Calculated properties

ZnAl₂S₄ (space group I4̄2m) was studied in PBEsol, at 300 K with vibrations, where its vibrationally corrected PBEsol equilibrium volume at 300 K equals 20.39 A^3/atom. In experiments on ZnAl2S4 (Fd-3m), the volume is 17.88 Å³/atom (diffraction).

Within r2SCAN+rVV10, averaged at 300 K, CsSnBr3 (space group R-3c) is found to have a direction-averaged hole mass of 0.08 m0.

AgNbO₃ (space group Ima2) was studied in DFT-r2SCAN, where its ρ equals 6.74 g cm⁻³, its energy relative to the most stable decomposition products equals 17 meV atom⁻¹ and its cohesive energy of the solid equals 5.64 eV/atom. Measurements on AgNbO3 (phase not stated) find a density of 6.8 g/cm³ (theoretical (X-ray) density).

LiTcN₂ (space group I4̄2d) was studied in DFT-r2SCAN, where its ρ equals 4.58 g cm⁻³, its energy relative to the most stable decomposition products equals 250 meV atom⁻¹, its cohesive energy of the solid equals 4.69 eV/atom and its DOS(EF) equals 0.28 per eV per atom.

RuPdP4 (space group P21) was studied in r2SCAN+rVV10 (remark: without LO-TO splitting), where its highest Γ-point phonon frequency equals 491 cm^-1.

Within DFT-HSE06, Ba3Ti3O6(BO3)2 (space group P31m) is found to have a theoretical minimum vertical gap between the valence and conduction bands of 4.61 eV.

Within DFT-r2SCAN, BaLaIn₂ (space group P4/mmm) is found to have a magnetization M of 0.00 μ_B/atom.

Within r2SCAN+rVV10, LiZrS₂ (space group R3̄m) is found to have a volume per atom of 17.4 A^3/atom.

ZrSnO₄ (space group Pmmm) was studied in r2SCAN+rVV10, where its formation enthalpy equals -2.83 eV/atom.

L12 ZrIr3 (space group Pm-3m) was studied in DFT-PBEsol, where its 300 K nanowire resistivity for a square cross section 8 nm on a side equals 21.1 uOhm cm.

ordered Mg₀.₅Cd₀.₅S (space group Pna2₁) was studied in DFT-r2SCAN, where its lowest exciton binding energy including phonon screening equals 0.0645 eV, its radius aX of the lowest-lying exciton (lattice polarisation included) equals 15.2 angstrom, its phonon energy at which the cumulative ionic screening reaches 90% of its total equals 49 meV, its relative decrease in lowest-exciton binding energy from ionic screening equals 46 % and its ratio Eb/ħω_ph for the direct exciton and the highest-frequency polar phonons equals 1.32.

Within PBEsol, Reuss's bound at 300 K, SmB₂C₂ (space group P4/mbm) is found to have a PBEsol Reuss bulk modulus KR at 300 K of 157 GPa.

Within DFT-HSE06, LiHF2 (space group Pnnm) is found to have a magnetization M of 0.00 μ_B/atom.

Hf₂In₅C (space group R3̄m) was studied in r2SCAN+rVV10, where its largest principal value of the plasma frequency tensor equals 5.96 eV and its plasma frequency spread Δωp (max − min) equals 3.37 eV.

Within DFT-r2SCAN, Ti₂Sn (space group Pnma) (no spin) is found to have a formation enthalpy of -0.37 eV/atom.

Sc₂Be₂P₃ (space group R3̄m) was studied in a learned potential, which relaxed it where DFT didn't, where its V (MLIP-relaxed) equals 15.26 A^3/atom, its formation energy from geometry optimization with a machine learning interatomic potential alone equals -1.077 eV/atom and its energy above hull after MLIP-only relaxation equals -1 meV atom⁻¹.

Within G0W0 from r2SCAN (with r2SCAN's spin-orbit coupling added), WTe₂O₇ (space group Pmn2₁) is found to have a theoretical min. direct gap (G0W0, incl. SOC) of 5.06 eV and a theoretical energy difference between the lowest direct and fundamental quasiparticle gaps (G₀W₀ including spin–orbit coupling) of 0.25 eV.

Within Boltzmann equation in PET-MAD, on a structure that the potential relaxed and DFT didn't, CaIBr (space group P2₁/c) (temperature: 300) is found to have a Tr(κL)/3 at 300 K (BTE, ML interatomic potential) of 0.91 W/m·K, a κL along the highest-κL direction (BTE, MLIP, 300 K) of 1.00 W/m·K, a lattice thermal conductivity along the least conductive direction at 300 K (BTE, machine-learned potential) of 0.79 W/m·K, a κph anisotropy ratio (max/min, 300 K, MLFF + BTE) of 1.27, an orientation-averaged phonon thermal conductivity at 300 K excluding phonon-isotope scattering (BTE with MLIP force constants) of 0.91 W/m·K and an avg. phonon linewidth/frequency (300 K, BTE, ML potential) of 5.2 %.

Within r2SCAN+rVV10, Lu₃H₂Br₄ (space group P3̄m1) is found to have a formation enthalpy of -1.46 eV/atom.

TlTaOI₄ (space group C2/m) was studied in r2SCAN+rVV10, where its formation enthalpy equals -1.11 eV/atom.

Ag₂O (space group Fm3̄m) was studied in DFT-r2SCAN, where its ρ equals 8.28 g cm⁻³, its energy relative to the most stable decomposition products equals 258 meV atom⁻¹ and its DOS(EF) equals 0.36 per eV per atom. Experiment gives Ag2O (cubic, Pn-3m) a density of 7.143 g/cm³ (289.8 K).

Within DFT-HSE06, YOBr₂ (space group C2/m) is found to have a theoretical minimum vertical gap between the valence and conduction bands of 3.52 eV.

Within DFT-r2SCAN, YFe₂Al₂ (space group I4/mmm) is found to have a volume per atom of 17.2 A^3/atom.

Within DFT-PBEsol, CaPtP (space group I41md) (wavelength: 800, thickness: 10) is found to have a color coordinate b* of 4, a CIE 1976 a,b chroma of 4, a fraction of incident solar radiation absorbed by a flat surface of 49 %, a light transmittance τv of a layer of thickness 10 nm under daylight illumination of 35 %, a bandwidth of hyperbolic dispersion of 0.00 eV and a reflectance difference between polarizations at 800 nm of 1 points.